DFT results

FeCo2In2Ga2 (Fmmm) | HISS (remark: doubtful) | volume 17.2 Å^3/atom
MoPtAl2 (P4/mmm), -2% (001) biaxial strain | HSE (remark: without LO-TO splitting) | top zone-centre optical mode 361 cm-1
AgAsSe (P-3m1) | r²SCAN | electronic density of states near the Fermi level (within about 0.2 eV) 0.382 states/eV per atom | Drude plasma energy ħω_p averaged over directions 2.609 eV | free-carrier plasma energy in the ab plane 2.986 eV | c-axis Drude plasma frequency 1.610 eV | ρ0λ averaged over transport directions 28.86 10⁻¹⁶ Ω m² | ρ0λ within the basal plane 23.00 10⁻¹⁶ Ω m²
Pb2Sn2SeTe3 (R3m), -0.5% (0001) biaxial strain | MACE-MPA-0 (machine-learned potential) | lowest q = 0 optical phonon frequency ν_opt (minus sign if imaginary) 33.26 cm-1
NaNCO (R3m) | RPA@r2SCAN | formation enthalpy -1.03 eV/atom [experiment: formation enthalpy -405 kJ/mol (298.15 K, critically evaluated thermochemical data)]
Y2In2GaN5 (R-3m) | GGA-PBEsol | theoretical lowest direct band-gap energy E_dir 1.387 eV
YInSe2 (R3m) | BEEF-vdW | volume 30.0 Å^3/atom
WRu2Co (P4/mmm) | r²SCAN | theoretical band-gap energy 0.00 eV